{"formula": "Sn2VSe5Te", "sg": "P3m1", "xc": "LDA", "remark": "doubtful: it includes the strain energy of another functional's geometry", "ΔHf [eV per atom]": -0.33}
{"formula": "CuCo2CrO4", "sg": "C2/m", "xc": "PBEsol", "lattice parameter along the a axis [Å]": 11.48, "length of lattice vector b [Å]": 2.848, "c [Å]": 4.919, "theoretical density [g cm⁻³]": 6.207, "average nearest-neighbor distance [Å]": 1.882, "conventional-cell β [degrees]": 98.25}
{"formula": "TlCuSe", "sg": "P63/mmc", "xc": "PET-MAD-S 1.6 (machine-learned potential)", "lowest ω_opt(Γ) (< 0 if imaginary) [cm⁻¹]": 29.88}
{"formula": "cubic CsPbCl3", "sg": "Pm-3m", "case": "-3% biaxial strain in the (001) plane", "xc": "SCAN", "electron effective mass [mₑ]": 0.26}
{"formula": "PdTa2O6", "sg": "P42/mnm", "xc": "PBEsol", "ΔHf [eV per atom]": -2.24}
{"formula": "barium orthotitanate (Ba2TiO4)", "sg": "I4/mmm", "xc": "r2SCAN", "atomic volume [Å^3/atom]": 15.3, "lab value": "Ba2TiO4 (P21/c): volume = 17.65 Å³/atom (diffraction)"}
{"formula": "PdAu5Ni4", "sg": "Cmmm", "xc": "PET-OMat-S (machine-learned potential)", "K0 [GPa]": 158}
{"formula": "TiMo5", "sg": "Cmmm", "xc": "PBEsol", "K0 [GPa]": 252}
{"formula": "TlNbOBr4", "sg": "C2", "xc": "rev-vdW-DF2", "electron effective mass [mₑ]": 0.84}
{"formula": "RbPrCdSe3", "sg": "Cmcm", "xc": "HSE06", "largest local spin magnetic moment μ_spin [μ_B]": 2.000}
{"formula": "Pb3SSe2", "sg": "C2/m", "case": "C2/m configuration", "xc": "WC", "remark": "doubtful: the gap is so narrow that the bands may be crossed or inverted", "computed VBM–CBM gap [eV]": 0.13}
{"formula": "Hf2AlO", "sg": "P63/mmc", "xc": "WC", "atomic volume [Å^3/atom]": 15.3}